r2SCAN meta-GGA gives Ga substituting for Ge in Mg3Sc3CuGe2 (P31m) (1 in 6) a unit-cell edge length a of 6.992 Å, a c of 4.039 Å, a mean distance between the dopant and its 9 nearest neighbours of 2.834 Å and a relative variation of the volume per atom of 0.355 %.
r2SCAN meta-GGA predicts that Pb replacing Al (PbAl) (site 2 of 4) in ordered In0.125Ga0.375Al0.5P (No. 160) (1 of 12 replaced) has a unit-cell edge length a of 3.929 Å, a c of 76.90 Å, a mean distance between the dopant and its 4 nearest neighbours of 2.677 Å and a relative variation of the volume per atom of 1.706 %.
r2SCAN meta-GGA gives SrZr2Pt2 (I4/mmm) a unit-cell edge length a of 4.689 Å and a c of 10.83 Å.
r²SCAN+D3(BJ) gives NbSe2 (No. 194) a unit-cell edge length a of 3.472 Å and a c of 24.94 Å. Experimentally, NbSe2 (P63/mmc) has a = 3.44, c = 25.24 Å (4H, phase reported at Nb excess x 0.05-0.17).
DFT (PBEsol) predicts that P replacing O (P_O) in zircon-type GdVO4 (1 of 24 replaced) has a unit-cell edge length a of 7.267 Å, a c of 6.334 Å, an average distance from the dopant atom to the nearest neighboring atom of 2.123 Å and a relative variation of the volume per atom of 2.882 %.
r2SCAN meta-GGA predicts that As replacing Mo (AsMo) in MoP2 (No. 36) (x_As = 12.5%) has a unit-cell edge length a of 3.219 Å, a unit cell dimension b of 11.35 Å, a c of 5.009 Å, a mean distance between the dopant and its 7 nearest neighbours of 2.671 Å and a relative variation of the volume per atom of 3.370 %.
DFT (PBEsol) gives rock-salt ZrC a unit-cell edge length a of 4.669 Å. Experimentally, it has a = 4.687 Å (NaCl type).
r2SCAN meta-GGA gives Ta replacing W (TaW) in WMo2Al (No. 131) (1 of 8 replaced) a unit-cell edge length a of 4.941 Å, a c of 5.007 Å, a mean distance between the dopant and its 14 nearest neighbours of 2.891 Å and a relative variation of the volume per atom of 0.484 %.
r2SCAN meta-GGA predicts that Si replacing As (SiAs) (site 1 of 3) in B6PAs3Sb2 (No. 156) (1 of 12 replaced) has a unit-cell edge length a of 3.464 Å, a c of 17.03 Å, a mean distance between the dopant and its 4 nearest neighbours of 2.058 Å and a relative variation of the volume per atom of -0.357 %.
r2SCAN meta-GGA predicts that HfZrPd4In2 (P-6m2) has a unit-cell edge length a of 4.485 Å, a c of 8.475 Å, a D_calc of 10.41 g/cm3, a ⟨d_NN⟩ of 2.740 Å and a shortest nearest-neighbor distance of 2.694 Å.
r²SCAN+rVV10 predicts that As2Se3 (C2/m) has a unit-cell edge length a of 13.66 Å, a unit cell dimension b of 3.736 Å, a c of 9.489 Å and a β (conventional cell) of 94.88 deg. Measurements on As2Se3 (C2/m) find a = 13.37, b = 3.73, c = 9.31 Å (powder, diffraction, on the paper's own axes).
DFT (PBEsol) gives a thin (100)-oriented layer of Sr2Ni3 (~8 Å thick) a unit-cell edge length a of 5.050 Å, a unit cell dimension b of 9.175 Å, a ⟨d_NN⟩ of 2.570 Å and a z_max − z_min of the atomic positions of 7.102 Å.